[r²SCAN] CuF2 (P21/c): maximum on-site magnetic moment = 0.74 Bohr magnetons, μ_0M_s = 0.00 T, min(E_non-FM) − EFM = -34 meV per magnetic atom [lab value: CuF2 (monoclinic distorted rutile, P21/c): ordered moment = 0.75 μB (for Cu, neutron powder diffraction)]
[r²SCAN] Zr3HgN (Pm-3m): maximum on-site magnetic moment = 0.08 Bohr magnetons, μ_0M_s = 0.07 T, magnitude of the spin polarization at the Fermi level = 8 %
[r²SCAN] Os2O5Cl2 (I4/mmm): maximum on-site magnetic moment = 0.13 Bohr magnetons, μ_0M_s = 0.03 T, magnitude of the spin polarization at the Fermi level = 59 %, min(E_non-FM) − EFM = 11 meV per magnetic atom
[r²SCAN] ZrNb (Pm-3m): maximum on-site magnetic moment = 0.95 Bohr magnetons, μ_0M_s = 0.00 T, magnitude of the spin polarization at the Fermi level = 0.0 %, min(E_non-FM) − EFM = -20 meV per magnetic atom
[r²SCAN] Rh2PdH2 (I4/mmm): maximum on-site magnetic moment = 0.65 Bohr magnetons, μ_0M_s = 0.46 T, magnitude of the spin polarization at the Fermi level = 55 %, min(E_non-FM) − EFM = 14 meV per magnetic atom
[r2SCAN+rVV10] Ba2Rh3Ir (R-3m): maximum on-site magnetic moment = 0.37 Bohr magnetons, μ_0M_s = 0.09 T, magnitude of the spin polarization at the Fermi level = 20 %, min(E_non-FM) − EFM = 4.2 meV per magnetic atom
[r²SCAN] NiAs2O6 (P-31m): maximum on-site magnetic moment = 1.71 Bohr magnetons, μ_0M_s = 0.00 T, min(E_non-FM) − EFM = -11 meV per magnetic atom [lab value: ordered moment = 2.11 μB (for Ni, neutron powder diffraction)]
[r2SCAN+U] pyrophanite (MnTiO3) (R-3): maximum on-site magnetic moment = 4.15 Bohr magnetons, μ_0M_s = 0.00 T, min(E_non-FM) − EFM = -28.5 meV per magnetic atom [lab value: ordered moment = 4.529 μB (for Mn, 5 K, neutron powder diffraction)]
[r2SCAN+U] Li2MnO3 (Immm): maximum on-site magnetic moment = 2.61 Bohr magnetons, μ_0M_s = 0.00 T, min(E_non-FM) − EFM = -38.7 meV per magnetic atom [lab value: Li2MnO3 (C2/m): ordered moment = 2.296 μB (single crystal, for Mn, 10 K, single-crystal neutron diffraction)]
[r²SCAN] TiTc2Ge (Fm-3m): maximum on-site magnetic moment = 0.11 Bohr magnetons, μ_0M_s = 0.04 T, magnitude of the spin polarization at the Fermi level = 5 %
[r2SCAN+U] Cs2KCoF6 (Fm-3m) (remark: the magnetic order is undecided): maximum on-site magnetic moment = 3.16 Bohr magnetons, μ_0M_s = 0.26 T, min(E_non-FM) − EFM = 0.0 meV per magnetic atom
[HSE06+D3] CsCrCl3 (I4/mcm): maximum on-site magnetic moment = 3.44 Bohr magnetons, μ_0M_s = 0.00 T, min(E_non-FM) − EFM = -7 meV per magnetic atom [lab value: CsCrCl3 (phase not stated): ordered moment = 3.2 μB (for Cr, neutron diffraction)]